At the GGA-PBE level, Mg$_{6}$Zn$_{2}$BN [P4/mmm] shows a mean atomic volume of 17.4 A^3/atom. According to r2SCAN+rVV10, InBNP [P3m1] has a computed electronic band gap of 0.00 eV. According to r²SCAN, a two-dimensional crystal of VReSe$_{4}$ has an average nearest-neighbour interatomic distance of 2.476 Å, a vertical distance between the top and bottom atoms of 3.226 Å, a lattice parameter a of 3.270 Å, a b-axis length of 5.695 Å and a mean distance between the selenium site and the 3 closest atoms of 2.487 Å. According to LDA, Cu$_{4}$SbAs [P4mm] has an electronic DOS in a window of about ±0.2 eV centered on the Fermi energy of 0.317 states/eV per atom. According to B3LYP, SnGeSi$_{2}$O$_{8}$ [Pm] has a computed E$_{g}$^dir of 4.129 eV. At the PET-MAD-S 1.6 (machine-learned potential) level, PbSr$_{3}$F$_{8}$ [C2/m] shows a bulk modulus of 74 GPa. At the GGA-PBEsol level, Fe$_{3}$Sn [Fm$\bar{3}$m] shows an electronic DOS in a window of about ±0.2 eV centered on the Fermi energy of 0.828 states/eV per atom, an average v$_{F}$ of 3.462 10⁵ m/s, a spin polarisation in the vicinity of the Fermi level of -36.57 % and a maximum atom-resolved spin moment of 2.628 μB. In the lab, Fe3Sn (P63/mmc) shows an ordered moment of 2.27 μB (single crystal, for Fe, 2 K, SQUID saturation magnetisation per Fe). According to MACE-MPA-0 (machine-learned potential), GeSc$_{2}$Se$_{2}$Te$_{2}$ [Imm2] has a heat of formation of -0.99 eV/atom. According to GGA-PBEsol, In$_{2}$Ga$_{2}$N$_{3}$As [Pmm2] (+0.5% biaxial strain in the (100) plane) has a computed electronic band gap of 0.00 eV. According to LDA, TaGe [P6$_{3}$/mmc] has an electronic DOS in a window of about ±0.2 eV centered on the Fermi energy of 0.788 states/eV per atom and an average v$_{F}$ of 4.114 10⁵ m/s. According to GGA-PBE, B1 silver chloride (+3% biaxial strain in the (110) plane) has a low-frequency dielectric constant of 20.9. In the lab, unstrained AgCl (Fm-3m) shows a static permittivity of 11.2 (293 K, at 10 kHz). At the GGA-PBEsol level, HfAl [P$\bar{6}$m2] (-2% uniaxial strain along [1-100]) shows a mean ε$_{trans}$ of 0.812 %. According to MS2, PbSi$_{5}$ [P3m1] has an electronic DOS in a window of about ±0.2 eV centered on the Fermi energy of 0.085 states/eV per atom. At the GGA-PBEsol level, Pb$_{2}$ZnH$_{6}$ [I4/mmm] shows a mean atomic volume of 11.2 A^3/atom. According to GGA-PBEsol, NaScTi$_{2}$O$_{6}$ [P4/mmm] has a softest optical mode frequency at q = 0 (negative if unstable) of -266.2 cm⁻¹. According to GGA-PBE, MgZn$_{5}$Te$_{6}$ [R3] has a computed E$_{g}$^dir of 1.391 eV. According to Vashishta (force field), β-tridymite silica (+1.6% uniaxial strain along [0001]) has a softest optical mode frequency at q = 0 (negative if unstable) of -149.3 cm⁻¹. At the GGA-PBEsol level, PtNi$_{5}$ [Pmmm] shows an electronic DOS in a window of about ±0.2 eV centered on the Fermi energy of 1.663 states/eV per atom, a spin polarisation in the vicinity of the Fermi level of -76.10 % and a maximum atom-resolved spin moment of 0.742 μB. According to GGA-PBEsol, RuCoSi$_{2}$ [P2$_{1}$] has an electronic DOS in a window of about ±0.2 eV centered on the Fermi energy of 0.595 states/eV per atom, a spin polarisation in the vicinity of the Fermi level of -12.58 % and a maximum atom-resolved spin moment of 0.558 μB. At the PBE+D3(BJ) level, 3R-indium monoselenide shows a bulk modulus of 27 GPa. In the lab, it shows a bulk modulus of 24 GPa (3-layer polytype, single crystal, single-crystal X-ray diffraction under pressure). At the SCAN level, cubic germanium selenide shows a Hill shear modulus of 47.12 GPa, a polycrystalline Young's modulus (Hill) of 113.7 GPa, a second-order elastic constant C$_{11}$ of 179.1 GPa, a second-order elastic constant C$_{12}$ of 7.41 GPa and a second-order elastic constant C$_{44}$ of 30.79 GPa. According to GGA-PBEsol, InBN$_{2}$ [P3m1] (remark: without LO-TO splitting) has a maximum zone-center phonon frequency (no LO-TO splitting) of 1136 cm⁻¹. At the GGA-PBEsol level, InAlN$_{2}$ [P3m1] shows a mean atomic volume of 12.9 A^3/atom. At the GGA-PBE level, SrCaZr$_{2}$O$_{6}$ [P4/mmm] shows a conduction-band effective mass of 0.52 m₀.